First-principles data

revPBE run on cobalt monosilicide (CoSi) (No. 216) finished: density of electronic states g(E) within roughly 0.2 eV on either side of the Fermi level = 0.488 states/eV per atom, mean Fermi velocity ⟨v_F⟩ = 5.839 10⁵ m/s
optB88-vdW run on ordered CsPbCl1.5Br1.5 (No. 115), -1% equibiaxial strain in (001) finished: electron band mass = 0.24 m_0
PBE run on bismuth indate (BiInO3) (No. 62), +3% equibiaxial strain in (001) finished: volume = 14.7 Å3/atom; vs measured: unstrained BiInO3 (Pnma): volume = 13.99 Å³/atom (diffraction)
HSE06 run on HfSeTe, sheet finished: ionization potential = 4.79 eV
PBE run on ordered Hf0.5Zr0.5MoO4 (No. 21) (remark: doubtful: it includes the strain energy of another functional's geometry) finished: ΔE_f = -2.56 eV/atom
rSCAN run on Cu2ZnSnS4 (I-4) finished: theoretical minimum direct energy gap = 0.481 eV
PBEsol run on ordered Hf0.75Zr0.25Se2 (No. 111) (remark: without LO-TO splitting) finished: ω_max(Γ) = 235 cm⁻¹
PBE run on Mo7Ti (No. 10) finished: density of electronic states g(E) within roughly 0.2 eV on either side of the Fermi level = 0.554 states/eV per atom
r2SCAN run on Ga7PAs6 (R3) finished: volume = 22.4 Å3/atom
revPBE run on L10 FeNi finished: net spin moment = 1.65 Bohr magnetons per atom; vs measured: FeNi (alloy, Fm-3m): saturation moment per atom = 1.64 μB (magnetic induction)
r2SCAN run on VFeGe (P-62m) (remark: doubtful: it includes the strain energy of another functional's geometry) finished: ΔE_f = -0.15 eV/atom
LDA run on PbTaSe2 (No. 187), uniaxially strained by -3% along [11-20] (remark: doubtful) finished: strain energy E_s = 8.718 meV per atom
r2SCAN+D3(BJ)-ATM run on Sn2CdO3 (No. 12), uniaxial ε_[010] = +2.4%, ε_⊥ = 0 finished: theoretical band gap = 1.41 eV
PBEsol run on rutile HfO2 (P42/mnm) finished: volume = 12.4 Å3/atom; vs measured: HfO2 (P21/c): volume = 11.53 Å³/atom (diffraction)
PET-OMAD-S (machine-learned potential) run on ordered Sn0.25Ge0.75S (No. 6), uniaxially strained by +0.5% along [100] finished: strain energy E_s = 0.055 meV per atom, applied uniaxial stress (σ > 0 for tension) = 0.174 GPa
PBE run on MoVC2 (No. 123), +2.25% (110) biaxial strain, out-of-plane dimension fixed finished: nearest-neighbor distance averaged over all atoms = 2.140 angstrom, shortest C–neighbor distance in the first coordination shell = 2.140 angstrom, largest C–ligand distance in the first coordination shell = 2.188 angstrom
LDA run on ordered NaMnP0.25As0.75 (No. 99) finished: net spin moment = 0.00 Bohr magnetons per atom
PBE run on NiCo2Mn3 (No. 123), -1.6% equibiaxial strain in (001) finished: density of electronic states g(E) within roughly 0.2 eV on either side of the Fermi level = 0.789 states/eV per atom, spin polarisation near the Fermi level = 59.38 %, largest single-site spin moment (m_max) = 3.265 μ_B, strain energy E_s = 5.419 meV per atom, average in-plane stress (tensile positive) = -4.428 GPa
optB88-vdW run on tantalum nitride (TaN) (No. 194) (remark: doubtful) finished: mean Fermi velocity ⟨v_F⟩ = 4.728 10⁵ m/s
PBEsol run on CoCuAl3 (P3m1), +1% biaxial strain in the (11-20) plane finished: volume = 14.0 Å3/atom
LDA run on PbCo2V (No. 225) finished: density of electronic states g(E) within roughly 0.2 eV on either side of the Fermi level = 1.025 states/eV per atom, mean Fermi velocity ⟨v_F⟩ = 1.485 10⁵ m/s, spin polarisation near the Fermi level = 77.13 %, largest single-site spin moment (m_max) = 1.067 μ_B
PBEsol run on Ni3Co4Fe7 (No. 99), under +2.25% shear between [110] and [001] finished: density of electronic states g(E) within roughly 0.4 eV on either side of the Fermi level = 1.058 states/eV per atom, spin polarisation near the Fermi level = -67.99 %, largest single-site spin moment (m_max) = 2.705 μ_B, strain energy E_s = 2.131 meV per atom, shearing stress = 2.756 GPa
r2SCAN run on HfWN (Cmmm) finished: density of electronic states g(E) within roughly 0.2 eV on either side of the Fermi level = 0.628 states/eV per atom
r2SCAN+D3(BJ) run on NbZrHfVO8 (No. 82) finished: ΔE_f = -3.27 eV/atom